Calculated properties

According to hybrid DFT (HSE06), a (110)-oriented surface of calcium pyrovanadate in C2/m (11.2 Å film) has a theoretical band gap of 5.0 eV. Experiment gives bulk Ca2V2O7 (P-1) a band gap of 2.67 eV (powder, UV-visible absorption edge). At the HSEsol level, a (001)-oriented surface of vanadium molybdenum oxide V2MoO6 in P4_2/mnm (4.1 Å film) shows a work function of 4.3 eV. According to r2SCAN+SOC, a (010)-oriented surface of scandium hafnium zirconium nitride ScHf2Zr3N6 in C2/m (4.8 Å film) has a work function of 3.3 eV. At the DFT (r2SCAN) level, the (010) surface of Mg2Pt3Pd8 in P-1 (17.7 Å film) shows a density of states within about 0.2 eV of the Fermi level of 1.181 states/eV per atom. According to DFT (PBEsol), neutral V_Al in Sc-In-Al compound Sc3In2Al in P4/mmm (24-atom cell) has a density of states within about 0.4 eV of the Fermi level of 0.881 states/eV per atom. According to AM05, ordered Rb0.5K0.5SbS2 in C2 has a hole mass (harmonic mean over directions) of 1.438 m_e. At the DFT (PBEsol) level, ordered Cs2AuAs0.5Sb0.5 in Amm2 shows a theoretical widest gap near the Fermi level of 0.882 eV and a theoretical gap between filled and empty levels of 0.882 eV. At the r2SCAN+rVV10 level, an atomically thin sheet of plumboselite (Pb3SeO5) (1 layer) shows a mean distance to the nearest neighbour of 2.003 Å, a height between the outermost atoms of 5.181 Å, a lattice constant a of 5.675 Å and a lattice constant b of 10.55 Å. According to DFT (r2SCAN), AuK2IBr4 in C2/m has an energy of mixing from K2AuI5 and K2AuBr5 in the C2/m structure of 6.347 meV/atom. According to HSEsol, a (11-20)-oriented surface of La-Ir-Zn compound LaIrZn in P-6m2 (8.6 Å film) has a work function of 3.3 eV. According to DFT (r2SCAN), the Zr-Co-Ga compound Zr2CoGa in P2_1/m has a density of states within about 0.4 eV of the Fermi level of 0.767 states/eV per atom. According to DFT (PBEsol), Ni_Au in La-Pd-Au-In compound LaPdAuIn in R3m (1 in 8) has a density of states within about 0.4 eV of the Fermi level of 0.553 states/eV per atom.